Within r²SCAN+rVV10, SrSiO3 (space group Pm-3m) is found to have a cell volume per atom of 9.7 Å3/atom. In the lab, SrSiO3 (C2/c) shows a volume of 14.92 Å³/atom (293 K, diffraction).
intermetallic Pt<sub>2</sub>InSn (space group P-6m2) was studied in DFT (PBEsol), where its cell volume per atom equals 20.0 Å3/atom.
Within r2SCAN meta-GGA, ZrSnO4 (space group P2/c) is found to have a cell volume per atom of 12.2 Å3/atom.
Rb<sub>4</sub>PbO<sub>4</sub> (rubidium lead oxide) (space group P-1) was studied in r2SCAN meta-GGA, where its cell volume per atom equals 23.4 Å3/atom.
GaLaCaGeN<sub>4</sub> (space group I-4) (NM calculation) was studied in r2SCAN meta-GGA, where its cell volume per atom equals 13.9 Å3/atom.
Within r²SCAN+rVV10, InAsO4 (space group P2/c) is found to have a cell volume per atom of 10.7 Å3/atom.
Within r2SCAN meta-GGA, Zr<sub>2</sub>InSbO<sub>8</sub> (space group C2/m) is found to have a cell volume per atom of 12.6 Å3/atom.
Cr<sub>2</sub>RuC<sub>2</sub> (chromium ruthenium carbide) (space group Cmcm) was studied in r2SCAN meta-GGA, where its cell volume per atom equals 9.9 Å3/atom.
Within r²SCAN+rVV10, YPd<sub>3</sub>S<sub>4</sub> (yttrium palladium sulfide) (space group Pm-3n) is found to have a cell volume per atom of 18.4 Å3/atom.
Na<sub>2</sub>ThTe<sub>3</sub> (sodium thorium telluride) (space group C2/c) was studied in r²SCAN+rVV10, where its cell volume per atom equals 32.5 Å3/atom.
intermetallic RaPdTl (space group C2/m) was studied in r2SCAN meta-GGA, where its cell volume per atom equals 30.7 Å3/atom.
CsCdScTe<sub>3</sub> (cesium cadmium scandium telluride) (space group Cmcm) was studied in r²SCAN+rVV10, where its cell volume per atom equals 35.0 Å3/atom.
Li2HfCl6 (space group P-31m) was studied in r²SCAN+rVV10, where its cell volume per atom equals 21.1 Å3/atom.
intermetallic LaNiCu<sub>4</sub> (space group P-6m2) was studied in r2SCAN meta-GGA, where its cell volume per atom equals 15.1 Å3/atom.
Within r2SCAN meta-GGA, CaAcGe<sub>3</sub> (calcium actinium germanide) (space group Cmcm) is found to have a cell volume per atom of 25.7 Å3/atom.
Hg2AsCl2 (space group P21/c) was studied in r2SCAN meta-GGA, where its cell volume per atom equals 26.4 Å3/atom. Experiment gives Hg2AsCl2 (C2/m) a volume of 25.18 Å³/atom (diffraction).
Within r2SCAN meta-GGA, Pb<sub>2</sub>CdF<sub>6</sub> (lead cadmium fluoride) (space group C2/c) is found to have a cell volume per atom of 16.4 Å3/atom.
RaYS2 (space group R-3m) was studied in r2SCAN meta-GGA, where its cell volume per atom equals 27.1 Å3/atom.
Within r2SCAN meta-GGA, L21 InHfPd<sub>2</sub> is found to have a cell volume per atom of 17.5 Å3/atom.
Within r2SCAN meta-GGA, Li<sub>2</sub>ZnS<sub>2</sub> (lithium zinc sulfide) (space group P3m1) is found to have a cell volume per atom of 16.5 Å3/atom.
Within r²SCAN+rVV10, Mg<sub>2</sub>PoTe (space group P3m1) is found to have a cell volume per atom of 34.9 Å3/atom.
AcPd2Pb (space group Pmma) was studied in r²SCAN+rVV10, where its cell volume per atom equals 24.0 Å3/atom.
Within r²SCAN+rVV10, demicheleite-(Cl) (BiSCl) is found to have a cell volume per atom of 26.4 Å3/atom. In experiments on BiSCl (Pnma), the volume is 25.33 Å³/atom (diffraction).
Ca<sub>2</sub>CN<sub>2</sub>Cl<sub>2</sub> (space group C2/m) was studied in r2SCAN meta-GGA, where its cell volume per atom equals 18.3 Å3/atom.